AsCuS2 in P3m1, trigonal by WC -> formation enthalpy -0.2 eV per atom
YScInN3 (yttrium scandium indium nitride) in I4mm, tetragonal by MACE-MPA-0 (machine-learned potential) -> formation enthalpy -1.1 eV per atom
BaSrNb2O6 (barium strontium niobium oxide) in P4/mmm, tetragonal by r2SCAN -> formation enthalpy -3.1 eV per atom
CsPtNiF5 (cesium platinum nickel fluoride) in Imma, orthorhombic by PBE+U -> formation enthalpy -2.2 eV per atom
Cd3Se3O10 in P21, monoclinic by PBE (remark: doubtful: it includes the strain energy of another functional's geometry) -> formation enthalpy -0.9 eV per atom
In2BSb3 in P-3m1, trigonal by vdW-DF-C09 (remark: doubtful: it includes the strain energy of another functional's geometry) -> formation enthalpy 0.4 eV per atom
PbSiGe2 in P3m1, trigonal by PBE -> formation enthalpy 0.3 eV per atom
MgPb2TeO6 in Fm-3m, cubic by TPSS -> formation enthalpy -1.5 eV per atom
Hf3Si3N8 in Pm, monoclinic by PBE (remark: doubtful: it includes the strain energy of another functional's geometry) -> formation enthalpy -1.1 eV per atom
CaSi2 (calcium silicide) in Fm-3m, cubic by vdW-DF -> formation enthalpy 0.4 eV per atom [lab value: CaSi2 (6-layer polytype, R-3m): formation enthalpy -113.4 kJ/mol (powder, 298 K, Knudsen effusion mass spectrometry and microbalance)]
YSc2In3N6 (yttrium scandium indium nitride) in Cm, monoclinic by PET-OMat-S (machine-learned potential) -> formation enthalpy -0.8 eV per atom
InAlPSb in P3m1, trigonal by PBEsol -> formation enthalpy -0.2 eV per atom
LiMnOF2 in C2/c, monoclinic by PBE+U -> formation enthalpy -2.7 eV per atom
AlPN2 in Pmma, orthorhombic by SevenNet-l3i5 (machine-learned potential) (remark: doubtful: it includes the strain energy of another functional's geometry) -> formation enthalpy -0.1 eV per atom
MoRu in Pm-3m by PET-OMat-S (machine-learned potential) -> formation enthalpy 0.3 eV per atom
Mn3Te4 (manganese telluride) in R-3m, rhombohedral by rev-vdW-DF2 -> formation enthalpy -0.1 eV per atom
L12 Ni3Ge in Pm-3m, cubic by PBEsol -> formation enthalpy -0.3 eV per atom [lab value: formation enthalpy -117 kJ/mol]
ordered Mg0.5Zn2.5Bi2 in P-42m, tetragonal by PET-OMat-S (machine-learned potential) -> formation enthalpy 0.2 eV per atom
Ni-Ag-Sn compound Ni4Ag5Sn3 in P3m1, trigonal by PBEsol -> formation enthalpy 0.0 eV per atom
NiAgCu2 in P-3m1 by PET-OMat-S (machine-learned potential) -> formation enthalpy 0.1 eV per atom
Sn2CGe in R3m, rhombohedral by PBE -> formation enthalpy 0.4 eV per atom
Rb4SnS4 (rubidium tin sulfide) in P-43m, cubic by PET-MAD-S 1.6 (machine-learned potential) -> formation enthalpy -1.2 eV per atom
ordered W0.5Mo0.5S2 in P-6m2, hexagonal by r2SCAN+rVV10 -> formation enthalpy -1.0 eV per atom
LiAlSe2 in R3m by PBE+D3(BJ) -> formation enthalpy -1.0 eV per atom
MgMnO3 (magnesium manganese oxide) in I4/mcm, tetragonal by PBEsol -> formation enthalpy -2.0 eV per atom
ordered Mg0.125Zn0.875O in Amm2, orthorhombic by r2SCAN -> formation enthalpy -1.8 eV per atom
LiNb2VO8 (lithium niobium vanadium oxide) in Pmmn, orthorhombic by PBE+U -> formation enthalpy -2.7 eV per atom
HfNbCN in P3m1, trigonal by PBE -> formation enthalpy -1.1 eV per atom
TaVC (tantalum vanadium carbide) in P3m1, trigonal by r2SCAN -> formation enthalpy -0.6 eV per atom
SnO2 (tin oxide) in Fd-3m, cubic by SevenNet-l3i5 (machine-learned potential) -> formation enthalpy -1.2 eV per atom [lab value: SnO2 (rutile, P42/mnm): formation enthalpy -138.8 kcal/mol]
GdFe5Ge7 (gadolinium iron germanide) in Imm2, orthorhombic by PBE+U -> formation enthalpy -0.1 eV per atom
In2BP3 in P3m1 by LDA -> formation enthalpy 0.1 eV per atom